DFT results

Q: What does MACE-MPA-0 (machine-learned potential) give for CeCuOTe in #129?
A: The volume is 19.6 Å³/atom.

Q: What does HSE06 give for the (11-20) surface of Zr2TiN in P63/mmc (4.8 Å film) (remark: doubtful: it includes the strain energy of another functional's geometry)?
A: The surface energy is 2.07 J/m2.

Q: What does PBEsol give for Zr2TiNb2N5 in I4mm (remark: without LO-TO splitting)?
A: The highest zone-center phonon is 627 cm-1.

Task: estimate the HSE06 result for Sr2Cu2OSeF2 in P4mm (remark: doubtful).
Answer: hole mass (harmonic mean over directions) 0.982 m_e

Task: estimate the PET-OMat-S (machine-learned potential) result for a Ca(La) center in orthorhombic lanthanum indium oxide in #62 (1 in 8).
Answer: substitution energy 2.83 eV

Q: What does MEAM (force field) give for Fe3CoNi3 in #160?
A: The shear modulus (Hill average) is 69.39 GPa, the Young's modulus (Hill average) is 185.6 GPa, the elastic constant C11 is 309.0 GPa, the elastic constant C12 is 141.0 GPa, the elastic constant C13 is 125.7 GPa and the elastic constant C33 is 309.6 GPa.

Q: What does PET-MAD-S 1.6 (machine-learned potential) give for a v(Pb)^{×} center (site 6 of 7) in Pb7S4Se3 in #8 (42-atom cell, from the pure elements)?
A: The formation energy is 1.40 eV.

Q: What does BEEF-vdW give for a Zn(In) center (8-fold site) in La9Ru4In5 in #139 (1 in 10) (remark: doubtful: it includes the strain energy of another functional's geometry)?
A: The substitution energy is 0.51 eV.

Q: What does r2SCAN give for a H(i)^{×} center in HCrO2 in #9 (32-atom cell) (remark: doubtful)?
A: The net spin moment of the cell is 0.414 μB and the largest spin moment on one atom is 2.821 μB.

Task: estimate the BEEF-vdW result for IrCo5Ni in #107.
Answer: magnetic moment 1.25 μB/atom

Task: estimate the PBE0 result for an Au(Bi) center in eulytite (bismuth orthosilicate) (1 in 8).
Answer: calculated widest gap near the Fermi level 3.498 eV and calculated gap between filled and empty levels 3.498 eV
In the lab, undoped Bi4Si3O12 (I-43d) shows an optical gap of 4.35 eV (single crystal, transmission cut-off wavelength).

Task: estimate the PET-OMat-S (machine-learned potential) result for Ba2TiSnO6 in Fm-3m.
Answer: shear modulus (Hill average) 89.44 GPa, Young's modulus (Hill average) 222.6 GPa, energy of mixing from BaTiO3 and BaSnO3 in the P4mm structure -2.150 meV/atom, Poisson's ratio (Hill average) 0.244, longitudinal speed of sound in a polycrystal 6.419 km/s and transverse speed of sound in a polycrystal 3.733 km/s

Task: estimate the HSE06 result for La3Ru2Cu4 in #12 (remark: doubtful: it includes the strain energy of another functional's geometry).
Answer: formation energy -0.12 eV/atom

Q: What does vdW-DF2 give for a PbCdZn2Se4(100) slab in #82 (15.3 Å film)?
A: The electron affinity is 4.20 eV.

Q: What does r2SCAN+SOC give for Rh2AsBi in #14?
A: The density of states within about 0.4 eV of the Fermi level is 0.529 states/eV per atom.

Task: estimate the vdW-DF3-opt1 result for a Sn(Mg) center in Mg2WRh3 in #123 (1 in 8).
Answer: density of states within about 0.4 eV of the Fermi level 0.573 states/eV per atom

Task: estimate the LDA result for V2CrCo in P4/mmm.
Answer: magnetic moment 0.21 μB/atom

Task: estimate the PBEsol result for a v(Fe)^{×} center in Nb6FeRh in #200 (32-atom cell).
Answer: density of states within about 0.4 eV of the Fermi level 0.979 states/eV per atom

Q: What does PBEsol+DMFT give for a Nb(Ti) center in MgTiTa2O8 in #5 (1 in 4)?
A: The largest lasting moment of a d shell in the paramagnet is 0.886 μB and the largest instantaneous moment of a d shell is 1.525 μB.

Q: What does PBEsol give for Mg substituting for Bi in LuBi2O4At in P4/mmm (1 in 8) (remark: doubtful)?
A: The net spin moment of the cell is 0.333 μB and the largest spin moment on one atom is 0.082 μB.

Q: What does optB88-vdW give for an Al(Ru)^{×} center in LaRuPd2Al4 in #166 (32-atom cell)?
A: The density of states within about 0.4 eV of the Fermi level is 0.440 states/eV per atom.

Q: What does PBEsol give for InGaAlSb3 in #38?
A: The bulk modulus is 52 GPa.

Task: estimate the HSE06 result for the (100) surface of CsHO in Pnma (8.8 Å film).
Answer: electron affinity 0.63 eV

Q: What does HSE06 give for nickel monoselenide in #136 (remark: doubtful: it includes the strain energy of another functional's geometry)?
A: The formation energy is -0.19 eV/atom.
As measured, NiSe (phase not stated) has a formation enthalpy of -14.1 kcal/mol (298 K).